orthorhombic MoO3Y [Pnma] by r2SCAN+U => shear modulus μ 71 GPa, tensile modulus 190 GPa
Zn3AlPS3 [Amm2] by DD-RSH-CAM with spin-orbit coupling => calculated smallest vertical gap relative to the band gap Eg, both from DD-RSH-CAM 0.00 eV
monoclinic F8OS [Cc] by HSE06 => calculated smallest valence-to-conduction band separation at the same k-point 6.37 eV
rhombohedral Al3As5SiZn [R3m] by r2SCAN => crystallographic density Dx 4.04 g/cm^3, energy relative to competing phases 81 meV per atom, E_coh 3.53 eV per atom, electronic density of states at the Fermi level N(EF) 0.08 per eV per atom
orthorhombic AsHgP [C2221] by r2SCAN+rVV10 => heat of formation 0.0 eV per atom
cubic S4SnSr3 [I-43m] by HSE06 => highest Γ-point phonon frequency without LO–TO splitting (HSE06) 260 cm⁻¹, IR intensity of the strongest mode (HSE06) 2301 km/mol per formula unit, volume-normalised total infrared band strength at the HSE06 level 15.87 km/mol per Å³, HSE06 intensity of the strongest IR band as a share of the total IR intensity 66 %, position of the strongest IR peak (HSE06) 183 cm⁻¹
tetragonal Ba3Bi7K4O21 [P4/mmm] by r2SCAN+rVV10 => heat of formation -1.7 eV per atom
rock-salt tin monophosphide(210) slab [Fm-3m] by PBEsol => WF 4.4 eV
monoclinic MoZr5(111) slab [C2/m] by r2SCAN => γ_surf 1.8 J/m²
Ca3Cu2Zn2P4 [P-3m1] by r2SCAN => crystallographic density Dx 4.07 g/cm^3, energy relative to competing phases 0 meV per atom, E_coh 3.71 eV per atom
BeSiS3 [P42/mcm] by GW (G0W0 from r2SCAN) => calculated electronic band gap 4.1 eV
monoclinic Bi3SbTe6 [P21/m] by HSE06 => calculated electronic band gap 0.9 eV
ScCo2Sn [Fm-3m] by r2SCAN => atomic volume 15 Å3/atom; vs experimental value: volume = 14.81 Å³/atom (diffraction)
trigonal AlCHfN [P3m1] by r2SCAN => shear modulus μ 140 GPa, tensile modulus 346 GPa
monoclinic Al2Ba3Bi4 [C2/c], temperature: 900, bands: hse06, carriers: holes, doping: 19 by phonons at Γ and the response to a field (r2SCAN) => static dielectric constant used in AMSET 20.2, effective polar optical phonon energy 12 meV
cubic Hf2OsRh [Fm-3m] by r2SCAN => crystallographic density Dx 15.81 g/cm^3, energy relative to competing phases 40 meV per atom, E_coh 7.42 eV per atom, electronic density of states at the Fermi level N(EF) 0.80 per eV per atom